First-principles data

In the lab, unstrained Mn2AlB2 (Cmmm) shows a volume of 9.35 Å³/atom (diffraction).
Task: estimate the r2SCAN result for Mn2AlB2 MAB phase (uniaxial [100] strain of +1%).
Answer: volume 8.9 Å³ per atom

Task: estimate the HSE06 result for Nb2Fe3Co (R-3m) (remark: doubtful; without LO-TO splitting).
Answer: highest zone-center phonon 368 cm⁻¹

Task: estimate the PET-MAD-S 1.6 (machine-learned potential) result for BSb (F-43m).
Answer: mean lattice thermal conductivity at 300 K 354.8 W/(m K) and mean lattice thermal conductivity at 300 K with a single isotope of each element 630.9 W/(m K)

Task: estimate the DSH result for TaAsO5 (P4/nmm) (uniaxial [110] strain of -1.2%).
Answer: theoretical smallest direct gap 7.511 eV

Task: estimate the MACE-MPA-0 (machine-learned potential) result for CuAu-ordered CuInS2 (P-4m2) ((100) biaxial strain, ε = +3%).
Answer: energy relative to the unstrained cell 13.25 meV/atom and mean in-plane stress, positive in tension 3.172 GPa

Q: What does HSE06 give for YAg2Zn2 (I4/mmm) ((110) biaxial strain, ε = +1.2%)?
A: The volume is 20.1 Å³ per atom.

Task: estimate the vdW-DF-cx result for 1T-TiS2 (P-3m1) (+3.6% shear strain between [1-100] and [11-20]) (remark: without LO-TO splitting).
Answer: highest zone-center phonon 377 cm⁻¹

Q: What does r2SCAN give for InAl3P2Sb2 (C2)?
A: The mean distance from the Al site to its 4 nearest neighbours is 2.528 Å.

Q: What does PET-MAD-S 1.6 (machine-learned potential) give for Ta4W2Ru3 (P-3m1) (remark: without LO-TO splitting)?
A: The highest zone-center phonon is 191 cm⁻¹.

Task: estimate the PBEsol result for Pb2ZnSe2Te (P-3m1).
Answer: lowest optical phonon at the zone centre (negative if imaginary) 14.96 cm⁻¹

Task: estimate the r2SCAN result for rocksalt HfN (shear strain of +1.8% between the [001] and [110] directions).
Answer: lowest optical phonon at the zone centre (negative if imaginary) 491.6 cm⁻¹

Task: estimate the vdW-DF3-opt2 result for K2Ag2Cd2SeS3 (P1) (remark: doubtful: it includes the strain energy of another functional's geometry).
Answer: energy of mixing from KAgCdSe2 and KAgCdS2 in the P2/c structure 1.405 meV/atom

Q: What does r2SCAN give for TaW2Ga (P4/mmm)?
A: The phonon-limited resistivity at 300 K is 32.1 μΩ cm.

Task: estimate the r2SCAN result for Al2H5F (C2).
Answer: bulk modulus 38 GPa

Q: What does PBEsol give for SbGaO3 (Pcca)?
A: The formation energy is -1.59 eV per atom.

Q: What does PET-OMat-S (machine-learned potential) give for Rb2ZnCl4 (I4/mmm)?
A: The formation energy is -1.76 eV per atom.